Simulation summary

Compound  Symmetry  Case  observed  Theory  Atomic volume [A^3/atom]
In4AlSb5  I-4m2  -  -  PET-OMAD-S (machine-learned potential)  33.4
cubic pyrochlore calcium pyrotantalate  -  pressure: 7.5 GPa  Ca2Ta2O7 (Fd-3m) at ambient pressure: volume = 12.67 Å³/atom (diffraction)  r²SCAN  12.4